DFT results

formula & symmetry & case & lab value & functional & remark & result \\
\hline
RuPd2Co3Si3 & Amm2 & - & - & r²SCAN & - & electronic DOS in a window of about ±0.2 eV centered on the Fermi energy 0.469 states/eV per atom; spin polarisation near the Fermi level -18.56 %; max. atomic spin moment m$_{s}$ 1.410 μB \\
ordered W$_{0.5}$Mo$_{0.5}$S$_{3}$ & No. 99 & - & - & rSCAN & - & electronic DOS in a window of about ±0.2 eV centered on the Fermi energy 0.228 states/eV per atom \\
ScBiFe$_{2}$O$_{6}$ & No. 146 & NSP calculation & - & LAK & - & electronic DOS in a window of about ±0.2 eV centered on the Fermi energy 0.659 states/eV per atom \\
IrRhPt$_{6}$ & No. 187 & biaxial ε$_{∥}$ = -1.2%, (0001) plane & - & GGA-PBE & - & electronic DOS in a window of about ±0.2 eV centered on the Fermi energy 1.748 states/eV per atom \\
NiSi & No. 59 & - & NiSi (Pnma): Young's modulus = 132 GPa (average for polycrystalline thin film) & GGA-PBEsol & - & electronic DOS in a window of about ±0.2 eV centered on the Fermi energy 0.277 states/eV per atom; average v$_{F}$ 5.862 10⁵ m/s; Voigt–Reuss–Hill shear modulus 77.91 GPa; VRH-averaged elastic modulus E 205.4 GPa; Poisson's ratio (Voigt–Reuss–Hill average) 0.318; aggregate compressional wave velocity V$_{P}$ 6.773 km/s \\
RuCo2Si6 & P-3m1 & +3% uniaxial strain along [0001] & - & GGA-PBE & - & electronic DOS in a window of about ±0.2 eV centered on the Fermi energy 0.329 states/eV per atom \\
LaYRu$_{4}$Sb$_{4}$ & No. 12 & +1.5% strain applied along the [001] axis & - & r²SCAN & - & electronic DOS in a window of about ±0.2 eV centered on the Fermi energy 0.412 states/eV per atom \\
CrB$_{2}$ & No. 191 & with the lattice vectors of MoB$_{2}$ & CrB2 (P6/mmm): ordered moment = 0.5 μB (for Cr, in a cycloidal order, by neutron scattering, on a very thin sample) & GGA-PBEsol & - & electronic DOS in a window of about ±0.2 eV centered on the Fermi energy 0.695 states/eV per atom; average v$_{F}$ 2.717 10⁵ m/s; spin polarisation near the Fermi level 57.49 %; max. atomic spin moment m$_{s}$ 1.746 μB \\
WNb$_{3}$ & No. 123 & biaxial ε$_{∥}$ = +0.8%, (100) plane & - & PW91 & - & electronic DOS in a window of about ±0.2 eV centered on the Fermi energy 1.140 states/eV per atom; strain energy E$_{s}$ 0.817 meV/atom; direction-averaged in-plane stress σ$_{ip}$ (positive for tension) 1.034 GPa \\
Ag$_{5}$AuIn$_{2}$ & No. 21 & +0.8% strain applied along the [010] axis & - & GGA-PBEsol & doubtful: the k-mesh, or the interpolation on it, may be too coarse & electronic DOS in a window of about ±0.2 eV centered on the Fermi energy 0.295 states/eV per atom \\
BaGdSi$_{4}$ & No. 71 & - & - & GGA-PBEsol & - & electronic DOS in a window of about ±0.2 eV centered on the Fermi energy 0.508 states/eV per atom; spin polarisation near the Fermi level -18.23 %; max. atomic spin moment m$_{s}$ 6.747 μB \\
CuSnO$_{2}$ & No. 99 & biaxial ε$_{∥}$ = -2.4%, (001) plane & - & rev-vdW-DF2 & doubtful & electronic DOS in a window of about ±0.2 eV centered on the Fermi energy 0.241 states/eV per atom \\